At the r2SCAN+D3(BJ) level, Ba2O7Ta2 (Imma, orthorhombic) shows a ΔEf of -3.28 eV per atom.
According to vdW-DF-cx, Nb2SSeTi2 (Imma, orthorhombic) (remark: doubtful: it includes the strain energy of another functional's geometry) has a ΔEf of -0.90 eV per atom.
At the r2SCAN meta-GGA level, CSbZr2 (R-3m, rhombohedral) shows a ΔEf of -0.87 eV per atom.
At the r2SCAN meta-GGA level, Al4ScW2 (I4/mmm, tetragonal) shows a ΔEf of -0.31 eV per atom.
According to DFT-LDA, Cd5Se4Te (C2/m, monoclinic) has a ΔEf of -0.40 eV per atom.
At the RPA@r2SCAN level, Cu2Ga3 (P-3m1, trigonal) shows a ΔEf of -0.06 eV per atom.
At the GGA-PBEsol level, C2Ta3Ti (P3m1, trigonal) shows a ΔEf of -0.66 eV per atom.
At the GGA-PBEsol level, AlCdGaS2SeTe (P1, triclinic) shows a ΔEf of -0.67 eV per atom.
At the GGA-PBEsol level, NbRh5 (Cmmm, orthorhombic) shows a ΔEf of -0.35 eV per atom.
According to GGA-PBEsol, NaSe (sodium diselenide) (P6_3/mmc, hexagonal) has a ΔEf of -0.80 eV per atom. Experimentally, it has a formation enthalpy of -193.9 kJ/mol, or -1.005 eV/atom (reaction calorimetry in liquid ammonia).
At the rev-vdW-DF2 level, La3CuNi (Cmcm) (remark: doubtful: it includes the strain energy of another functional's geometry) shows a ΔEf of -0.15 eV per atom.
According to vdW-DF2, AlAs2Ga (Pmm2, orthorhombic) (remark: doubtful: it includes the strain energy of another functional's geometry) has a ΔEf of -0.45 eV per atom.
At the MACE-MPA-0+D3(BJ) (machine-learned potential) level, As4Br3ISe4 (Cm, monoclinic) shows a ΔEf of -0.40 eV per atom.
According to r2SCAN meta-GGA, FeRhZr2 (P4/mmm, tetragonal) has a ΔEf of -0.48 eV per atom.
According to PET-OMAD-S (machine-learned potential), AsLi2S4Zn (I-42m, tetragonal) has a ΔEf of -0.68 eV per atom.
At the optB86b-vdW level, Ti5W (P4/mmm, tetragonal) shows a ΔEf of 0.07 eV per atom.